Computed values

r2SCAN meta-GGA predicts that trigonal AlGa2P3 (No. 156) (remark: without LO-TO splitting) has a top zone-centre optical mode of 472 1/cm.
DFT (PBE) predicts that monoclinic HgMgTe4Zn2 (No. 8) has a theoretical density of 5.533 g/cm3, a nearest-neighbor distance averaged over all atoms of 2.724 Å, a lattice constant a of 16.66 Å, a unit-cell edge length b of 4.495 Å, a lattice constant c of 7.826 Å and a β (conventional cell) of 117.5 °.
DFT (PBEsol) gives YBi2 (Cmce) a volume of 29.6 Å³ per atom.
r2SCAN meta-GGA gives fcc Ru a DOS within ~0.2 eV of E_F of 1.038 states/eV per atom and an average Fermi velocity of 7.077 10⁵ m/s.
SCAN gives B2 AlPd a volume of 13.9 Å³ per atom.
HSE06@PBE predicts that an atomically thin sheet of I2Mg (+1.6% uniaxial strain in its plane, at right angles to a shortest lattice vector, other dimensions held) has a calculated band gap of 4.57 eV.
DFT (PBEsol) gives trigonal SZn (No. 156) (+2.4% uniaxial strain along [1-100]) a total energy per atom referenced to zero strain of 3.125 meV/atom and a tension-positive uniaxial stress of 2.271 GPa.
AM05 predicts that monoclinic O3SiZn (No. 12) has an effective mass of electrons of 0.34 m_0.
DFT (PBE) predicts that rhombohedral Ni3Sn (No. 166) has a formation energy from the elements of 0.34 eV/atom. In experiments on Ni3Sn (LT, P63/mmc), the formation enthalpy is -99.6 kJ/mol, or -0.258 eV/atom (298 K, nominal composition Ni0.74Sn0.26, tin solution calorimetry).
DFT (PBE) gives hexagonal Ga3LaPd2 (No. 191) (-1.2% biaxial strain in the (10-10) plane) a volume of 18.7 Å³ per atom. As measured, unstrained Ga3LaPd2 (P6/mmm) has a volume of 18.29 Å³/atom (diffraction).
DFT (PBEsol) gives monoclinic Ag4CuInSn2 (No. 6) (-3% biaxial strain in the (010) plane) (remark: doubtful) a total energy per atom referenced to zero strain of 9.991 meV/atom.
DFT-LDA gives cubic Mn (No. 225) a calculated band gap of 0.00 eV. When Mn (phase not stated) is measured, the band gap is 0 eV (a metal, no gap).
PBE+D3(BJ) predicts that hexagonal AgGaSSe (No. 187) (remark: without LO-TO splitting) has a top zone-centre optical mode of 333 1/cm.
r2SCAN meta-GGA predicts that monoclinic CGeSiSn (No. 8) has a volume of 18.3 Å³ per atom.
PET-MAD-S 1.6 (machine-learned potential) gives hexagonal MgS (No. 186) (+3% biaxial strain in the (0001) plane) a total energy per atom referenced to zero strain of 13.08 meV/atom and an average in-plane stress (tensile positive) of 3.000 GPa.
HSE06 hybrid DFT predicts that an atomically thin sheet of BiI6Sb has a calculated E_g^dir of 3.050 eV.
vdW-DF2 predicts that tetragonal CaGa2Mn2 (No. 139) (remark: doubtful: it includes the strain energy of another functional's geometry) has a formation energy from the elements of -0.14 eV/atom.
DFT (PBEsol) predicts that Li2TaNbO6 (R3) (-2.4% uniaxial strain along [11-20]) has a volume of 10.4 Å³ per atom.
DFT (PBE) gives monoclinic NbO4Y (No. 13) (started as Pc) (remark: doubtful: it includes the strain energy of another functional's geometry) an energy relative to the P2/c phase of -0.02 meV/atom.
MACE-MPA-0 (machine-learned potential) predicts that an atomically thin sheet of MoS2 (+2.4% biaxial strain in its plane) (remark: without LO-TO splitting) has a top zone-centre optical mode of 425 1/cm.
r2SCAN meta-GGA gives hexagonal NZr (No. 194) a formation energy from the elements of -1.60 eV/atom. When NZr (Fm-3m) is measured, the formation enthalpy is -87 kcal/mol (298 K).
DFT (PBEsol) gives monoclinic ordered Sn0.5Si0.5O2 (No. 4) (+0.5% biaxial strain in the (010) plane) a distance from Sn to its farthest first-shell neighbor of 2.178 Å and a (010) out-of-plane strain of -0.129 %.
DFT (PBEsol) gives rhombohedral AlGa2InO6 (No. 146) (-4.5% biaxial strain in the (0001) plane, other dimensions held) (remark: doubtful) a reciprocal of the direction-averaged inverse hole effective mass of 2.173 m_0.
SevenNet-l3i5 (machine-learned potential) gives rhombohedral C2NbSi (No. 160) (+1.8% shear strain between [11-20] and [1-100]) a total energy per atom referenced to zero strain of 1.139 meV/atom and a shear stress component of 1.635 GPa.